Calculated properties

With PBEsol+DMFT at 600 K, paramagnetic, we obtain for LiNiO<sub>2</sub> [I4<sub>1</sub>/amd] (double counting: following, kelvin: 600) a gap of the paramagnet by DMFT of 0.0 eV, a paramagnet's largest lasting local moment along one axis by DMFT of 1.0 μB and a largest instantaneous local moment along one axis by DMFT of 1.35 μB. In experiments on LiNiO2 (R-3m), the band gap is 0.4 eV (powder).
Calculations on Ag<sub>2</sub>PdBr<sub>6</sub> [P-31m] with HSE06 yield a calculated least direct gap of 0.94 eV.
With r²SCAN, we obtain for InPa(BO<sub>3</sub>)<sub>2</sub> [R-3] a magnetic moment of 0.00 μB per atom.
With r²SCAN, we obtain for ReCoOsIr<sub>5</sub> [P4/nmm] a shear modulus of 210 GPa and a Young's modulus of 525 GPa.
Calculations on HgPo [Fm-3m] with r2SCAN+rVV10 yield a bulk modulus of 54 GPa.
With r²SCAN, we obtain for Y<sub>4</sub>MgCu<sub>2</sub>Bi [I4/mcm] a magnetic moment of 0.00 μB per atom.
With r2SCAN+rVV10, we obtain for PbAl<sub>2</sub>Te<sub>4</sub> [P4/nbm] a volume of 32.0 Å³ per atom.
Calculations on cubic K<sub>2</sub>SeBr<sub>6</sub> with PBE yield a formation energy of -0.90 eV per atom.
With PBE, we obtain for villiaumite (NaF) a shear modulus of 29.5 GPa and a Young's modulus of 73 GPa. In experiments on it, the shear modulus is 31 GPa (polycrystal, 298 K) and the Young's modulus is 77 GPa (cubic, polycrystal, 293 K).
With r²SCAN, we obtain for Ca<sub>3</sub>RhO<sub>6</sub> [R-3c] a largest atomic moment of 1.21 μB, a magnetisation of 0.00 T and a lead of parallel spins over the best other order of -24 meV per magnetic atom.
With r²SCAN, we obtain for Sc<sub>3</sub>FeAl<sub>3</sub>Si<sub>2</sub> [P-62m] a volume of 16.6 Å³ per atom.
Calculations on FeNi<sub>3</sub>Be<sub>3</sub>Si [R3] with PBEsol yield a formation energy of -0.35 eV per atom.